tin sulfide SnS2, 2D slab by PW91 -> calculated band gap 1.6 eV
tin hafnium germanide SnHfGe2 (R3m, No. 160) by DFT (PBE) -> volume 30 Å³ per atom
CoPt intermetallic (Pm-3m, No. 221) by WC -> density of states within about 0.2 eV of the Fermi level 1.688 states/eV per atom, spin polarisation near the Fermi level -79.97 %, largest spin moment on one atom 1.885 μB [experiment: CoPt (P4/mmm): ordered moment 1.7 μB (for Co, on a powder)]
tungsten hafnium carbide WHfC2 (P-6m2, No. 187) by PET-OMat-S (machine-learned potential) -> energy of formation -0.3 eV per atom
S (P3121, No. 152) by rSCAN (remark: without LO-TO splitting) -> top optical phonon 491 cm⁻¹ [experiment: S (orthorhombic (rhombic), Fddd): highest zone-centre phonon 473 cm⁻¹ (polycrystal, 300 K, Raman-active Ag internal mode, Raman scattering)]
lanthanum scandium gallium oxide La2ScGaO6 (Fm-3m, No. 225) by DFT (PBEsol) (remark: doubtful) -> hole mass (harmonic mean over directions) 0.946 m_e
Co2PdNi intermetallic (Cmmm, No. 65) by DFT (PBEsol) -> volume 12 Å³ per atom
ordered InP0.5Sb0.5 (P3m1, No. 156) by PET-OMAD-S (machine-learned potential) -> energy of formation -0.1 eV per atom
aluminum vanadium arsenide Al3V2As3 (R32, No. 155), FM ordering by MS2 -> density of states within about 0.2 eV of the Fermi level 0.548 states/eV per atom, spin polarisation near the Fermi level -6.36 %, largest spin moment on one atom 1.424 μB
Pb2AsVO6 (Amm2), on the lattice of Pb2SbVO6 by DFT (PBEsol) (remark: doubtful) -> density of states within about 0.2 eV of the Fermi level 0.225 states/eV per atom
WSSe, 2D slab, biaxial in-plane strain ε = +0.5% by DFT (PBEsol) -> energy relative to the unstrained cell 0.688 meV/atom, mean in-plane stress, positive in tension 0.818 N/m
Mo3Ni (Pm-3m) by PET-OMat-S (machine-learned potential) -> shear modulus (Hill average) 46.26 GPa, Young's modulus (Hill average) 129.6 GPa, elastic constant C11 228.3 GPa, elastic constant C12 214.0 GPa, elastic constant C44 122.0 GPa, Poisson's ratio (Hill average) 0.401